First-principles data

Sc8Te3Se9 (space group #5), +3% biaxial strain in the (010) plane; r²SCAN; atomic volume: 26.9 Å³/atom
Cs3K2AuSb2 (space group #166), on the lattice of Cs3K2AuAs2; HSE06; mean nearest-neighbour distance: 3.211 angstrom; average distance from the Sb site to its first coordination shell: 2.624 angstrom
KRb3Li4Te4 (space group I4mm), -1% biaxial strain in the (001) plane; HISS; effective mass of electrons: 0.26 mₑ
V2InN (space group R3m); r²SCAN; atomic volume: 13.0 Å³/atom
AsSCl (space group #2), on the lattice of AsSBr; MN15; calculated direct gap E_g,dir: 4.281 eV
WTa2Si2C5 (space group #160), on the lattice of WTi2Si2C5; LDA; D(E) averaged from about 0.2 eV below to about 0.2 eV above E_F: 0.396 states/eV per atom
SnNS3 (space group R-3); SOGGA; D(E) averaged from about 0.2 eV below to about 0.2 eV above E_F: 0.236 states/eV per atom
Mn4Co3Pt (space group P4/mmm), on the lattice of Mn4Co3Ni; r²SCAN; D(E) averaged from about 0.2 eV below to about 0.2 eV above E_F: 0.613 states/eV per atom; spin polarization ratio near the Fermi energy: 89.47 %; largest on-site spin moment: 3.509 μB; atomic orbital magnetic moment (most magnetic element): 0.011 μB
gamma-Ni, -1.5% uniaxial strain along [111]; MACE-MPA-0 (machine-learned potential); atomic volume: 10.8 Å³/atom; vs measured: unstrained Ni (Fm-3m): volume = 10.94 Å³/atom (293 K, diffraction)
BaSr2Mg3O6 (space group #5), +4.5% shear strain between [100] and [010]; r²SCAN; m_h* (harmonic average over directions): 2.918 mₑ; strain energy: 4.218 meV/atom; shearing stress (τ): 1.895 GPa
TiRh2Ga (space group #225); LDA; D(E) averaged from about 0.2 eV below to about 0.2 eV above E_F: 0.831 states/eV per atom; Fermi velocity averaged over the Fermi surface: 2.448 10⁵ m/s
GeBi2Sb2Te7 (space group P-3m1), -2.25% uniaxial strain along [11-20], other dimensions held; LDA; strain energy: 4.628 meV/atom; uniaxial stress σ (positive in tension): -2.174 GPa
Mn5Pd (space group P-62m); HSE06; atomic volume: 10.9 Å³/atom
InSc4N5 (space group #87), +1.5% biaxial strain in the (001) plane; LAK; calculated direct gap E_g,dir: 2.092 eV
NaPbCoH6 (space group #216); vdW-DF-C09; atomic volume: 10.3 Å³/atom
MgCdZn5O7 (space group #160), at 10 GPa; r²SCAN; atomic volume: 11.7 Å³/atom
Mo2TiN (space group #194); SevenNet-0 (machine-learned potential); C44: 27.72 GPa; Poisson's ratio (Voigt–Reuss–Hill average): 0.419; aggregate compressional wave velocity V_P: 6.056 km/s; transverse sound velocity v_t of the polycrystalline aggregate: 2.259 km/s; Debye temperature from elastic constants: 323.5 K
Cd4S3Te (space group C2/c); PBEsol; D(E) averaged from about 0.4 eV below to about 0.4 eV above E_F: 0.249 states/eV per atom
Na4In4As3P (space group #1); sX-LDA; calculated direct gap E_g,dir: 0.629 eV
B4SbAsP2 (space group #6), +3% shear strain between [010] and [001]; PBEsol; calculated direct gap E_g,dir: 0.532 eV
Co5Hg (space group #65); r²SCAN (remark: without LO-TO splitting); highest-frequency Γ mode without LO–TO splitting: 247 cm^-1
C16H15 (space group #2); optB88-vdW (remark: doubtful); effective mass of electrons: 1.99 mₑ
C6Cl6 (space group P21/c); HSE06+D3(BJ) (remark: doubtful); m_h* (harmonic average over directions): 2.077 mₑ
Pt6CoSi7 (space group #123); r²SCAN (remark: without LO-TO splitting); highest-frequency Γ mode without LO–TO splitting: 404 cm^-1
CaN6 (space group P21/m); PET-OMat-S (machine-learned potential) (remark: doubtful: the cell is unstable against strain in DFT); arithmetic mean of the Voigt and Reuss shear moduli: 12.76 GPa; Young's modulus (Voigt–Reuss–Hill average): 31.51 GPa; Poisson's ratio (Voigt–Reuss–Hill average): 0.235; aggregate compressional wave velocity V_P: 4.152 km/s; transverse sound velocity v_t of the polycrystalline aggregate: 2.444 km/s; Debye temperature from elastic constants: 336.3 K
EuCuSF (space group #129), +2% uniaxial strain along [001]; TASK; largest on-site spin moment: 6.582 μB
MgCdZn2Te4 (space group Amm2); HSE06; ΔE_f: -0.70 eV per atom
KNaSr2Cl6 (space group #146), -2.4% biaxial strain in the (10-10) plane; OFR2; effective mass of electrons: 0.45 mₑ
C4H5NO4Se (space group P-1); MACE-MPA-0+D3(BJ) (machine-learned potential); lowest optical phonon frequency at Γ (imaginary shown as negative): 47.69 cm^-1
Co3Ga (space group #225); BEEF-vdW; net spin moment: 1.04 Bohr magnetons per atom
TaAu3 (space group Fm-3m); HISS; calculated VBM–CBM gap: 0.00 eV
CsBrF6 (space group #166); LDA; calculated VBM–CBM gap: 3.69 eV